Calculations on Ta4NbB6 (Cmmm) with r2SCAN yield an electronic DOS at the Fermi energy of 0.23 per eV per atom.

Calculations on Rb2TcBr5F (I4mm) with r²SCAN+rVV10 yield a maximum sphere-projected spin moment of 1.62 μ_B.

Calculations on C$_{10}$H$_{12}$O$_{4}$N$_{2}$ (P-1) with r²SCAN+rVV10 shifted to the HSE06 gap yield a threshold energy for direct absorption of 1 per micrometer of 5.22 eV, a theoretical E$_{onset}$ − E$_{g}$ of 0.01 eV, a threshold energy for direct absorption of 10 per micrometer of 5.29 eV, an α$_{dir}$(589 nm) of 0.00 per μm and an ideal solar cell efficiency η (thickness L = 0.5 μm, direct absorption) of 0.0 %.

With r2SCAN, we obtain for FeBe$_{4}$Al (F-43m) a mean Fe Bader volume of 18.0 Å^3, a mean Be Bader volume of 3.4 Å^3 and a mean Al Bader volume of 6.5 Å^3.

Calculations on Ba$_{6}$Sr$_{8}$Ni (R-3) with r2SCAN yield a ΔE$_{f}$ of 0.00 eV per atom.

Calculations on SrCaLa2Pt (P4/mmm) with r2SCAN yield a Drude plasma energy ħΩ_p of 2.91 eV, an RMS Fermi velocity of 3.57 ×10⁵ m/s, a resistivity–mean free path product (ρλ) of 22.2 ×10⁻¹⁶ Ω m², a lowest Drude plasma frequency of 2.52 eV, a plasma frequency along the direction where it is highest of 3.09 eV and an electrical resistivity times electron mean free path (ρ·λ) for transport along the best axis of 20.8 ×10⁻¹⁶ Ω m².

With r2SCAN, we obtain for Ta$_{6}$Mo$_{5}$Ir (Immm) (remark: metallic, and in good metals electrons carry most of the heat) a ratio of bulk to shear moduli (K/G) of 2.27, a longitudinal acoustic velocity of 5.20 km s⁻¹, a transverse elastic wave velocity v$_{t}$ of 2.74 km s⁻¹, a mean sound velocity v$_{m}$ of 3.06 km s⁻¹, a Debye temperature of 358 K and a κ$_{min}$ of 0.92 W m-1 K-1.

Calculations on C$_{26}$H$_{24}$MnN$_{6}$O$_{2}$S$_{2}$ (P-1) with r²SCAN+rVV10 yield an average N Bader charge of -1.38 e, an average H Bader charge of 0.08 e, an average Mn Bader charge of 1.50 e, an average C Bader charge of 0.27 e, an average O Bader charge of -1.19 e and an average S Bader charge of 0.16 e.

Calculations on ZrSnSeS3 (Pmn21) with r²SCAN+rVV10 shifted to the HSE06 gap yield a refractive index at 589 nm for light polarized along a of 3.63, a refractive index n$_{b}$ at 589 nm of 3.51 and a refractive index n$_{c}$ at 589 nm of 2.86.

Measurements on CsN3 (I4/mcm) find a bulk modulus of 18 GPa (powder, 295 K, synchrotron XRD in a diamond anvil cell). With r2SCAN, we obtain for tetragonal CsN$_{3}$ a bulk elastic modulus of 18 GPa.

Calculations on Ti$_{4}$VH$_{10}$ (I4/m) with r2SCAN yield a n(Ti 3d) per atom summed over filled states of 3.0, a centre of gravity of the occupied Ti 3d states with respect to the Fermi energy of -2.85 eV, a n(V 3d) per atom summed over filled states of 4.0, a centre of gravity of the occupied V 3d states with respect to the Fermi energy of -2.38 eV, a n(H 1s) per atom summed over filled states of 1.2 and a centre of gravity of the occupied H 1s states with respect to the Fermi energy of -6.58 eV.

Calculations on BiScV$_{2}$O$_{8}$ (P-3m1) with HSE06 yield a theoretical electronic band gap of 3.99 eV.

With r2SCAN, we obtain for La$_{2}$Pt$_{3}$InSn$_{4}$ (P-4m2) a n(Sn 5p) per atom summed over filled states of 2.7 and a centre of gravity of the occupied Sn 5p states with respect to the Fermi energy of -3.49 eV.

Calculations on Ca$_{2}$Au$_{2}$BiSb (Pm) with r²SCAN+rVV10 yield a n(Sb 5s) per atom summed over filled states of 1.8, a centre of gravity of the occupied Sb 5s states with respect to the Fermi energy of -10.05 eV, a n(Sb 5p) per atom summed over filled states of 4.2 and a centre of gravity of the occupied Sb 5p states with respect to the Fermi energy of -3.30 eV.

Calculations on YPd$_{3}$Au$_{4}$ (I4/mmm) with r2SCAN yield an interband ε$_{2}$ at 0.5 eV of 96, an interband ε$_{2}$ at 0.75 eV of 56, an interband ε$_{2}$ at 1 eV of 26, an interband ε$_{2}$ at 1.25 eV of 24, an interband ε$_{2}$ at 1.5 eV of 20 and an interband ε$_{2}$ at 2 eV of 18.

With r2SCAN, we obtain for Ru5InSi4 (P4/mmm) a ΔE$_{f}$ of -0.56 eV per atom.

With r2SCAN, we obtain for La$_{2}$Pd$_{4}$CuSb$_{3}$ (P-4m2) a ΔE$_{f}$ of -0.89 eV per atom.

Calculations on YAlTiO$_{5}$ (Pbam) with r2SCAN yield an elastic shear modulus of 92.5 GPa, a Young's modulus of elasticity of 239 GPa, a Poisson ratio of 0.29, a calculated density of 4.63 g/cc, a hydrostatic bulk modulus of 185 GPa and a universal anisotropy index A^U of 0.22.

Measurements on InSe (γ, R3m) find a bulk modulus of 24 GPa (single crystal, single-crystal XRD). With r²SCAN+rVV10, we obtain for ε-InSe a bulk elastic modulus of 28 GPa.

With r2SCAN, we obtain for Ca2Au3Sn (Fmmm) an interband ε$_{2}$ at 3 eV of 9.3 and an interband ε$_{2}$ at 5 eV of 6.2.

Calculations on VO$_{2}$ (Cc) with r²SCAN+U yield a nearest-neighbour bond length d(V–O) of 1.73 Å.

When MnTe (P63/mmc) is measured, the refractive index is 3.26 (at 589 nm) and the electronic permittivity is 11.5 (hexagonal, single crystal, 300 K, unpolarised light, Kramers-Kronig of IR reflectance). Calculations on α-MnTe with r²SCAN shifted to the HSE06 gap yield a long-wavelength index of refraction of 3.27, a high-frequency dielectric constant of 10.7, a refractive index at a wavelength of 589 nm of 4.02, a long-wavelength refractive-index anisotropy of 0.032, a 589 nm birefringence of 0.054 and a threshold energy for direct absorption of 1 per micrometer of 2.20 eV.

With r2SCAN, we obtain for La$_{3}$CoGa (C2/m) an elastic shear modulus of 15.1 GPa, a Young's modulus of elasticity of 40.3 GPa, a Poisson ratio of 0.33, a calculated density of 6.70 g/cc, a hydrostatic bulk modulus of 39.4 GPa and a universal anisotropy index A^U of 0.99.

Calculations on Ti$_{4}$NiGe$_{3}$ (I4/mcm) with r2SCAN yield a ρλ product along the least favorable axis of 24.9 ×10⁻¹⁶ Ω m² and a spin polarization of the current of 5 %.